monoclinic Co2Pt5Ni3 in C2/m by DFT-r2SCAN → volume 13.2 Å³/atom
rhombohedral RbKCl2F12 in R-3 by DFT-HSE06 → volume 15.7 Å³/atom
monoclinic PbGe3Si4C4Sn4 in C2 by DFT-PBEsol (remark: doubtful: it relaxed to a cell whose proportions differ from the given one's by over 8%) → volume 18.5 Å³/atom
Co6BSn2 in Fm-3m by DFT-r2SCAN → volume 11.7 Å³/atom
monoclinic Ga12Te5SeS4 in P2/m by DFT-PBEsol → volume 21.3 Å³/atom
monoclinic RbKSe5 in Cm by PET-OMat-S (machine-learned potential) → volume 31.6 Å³/atom
Ru2CuAl3 in P4/mmm by PET-MAD-S 1.6 (machine-learned potential) → volume 13.1 Å³/atom
Ag3AsO4 in P-43n by DFT (LDA) → volume 13.6 Å³/atom; vs experimental value: volume 14.31 Å³/atom (diffraction)
hexagonal ZrCu2Sn in P6_3/mmc by DFT-PBEsol → volume 16.5 Å³/atom
Mg2NF in I41/amd by DFT-HSE06 → volume 10.9 Å³/atom; vs experimental value: volume 11.00 Å³/atom (diffraction)
triclinic ZrSn3Se6Te2 in P1 by rev-vdW-DF2 (remark: doubtful: the cells may differ in a second way, such as a distortion that only some of them made, so their differences needn't come from the stated change) → volume 27.1 Å³/atom
monoclinic Y2ScNiZn2 in P2/m by MACE-MPA-0 (machine-learned potential) → volume 20.4 Å³/atom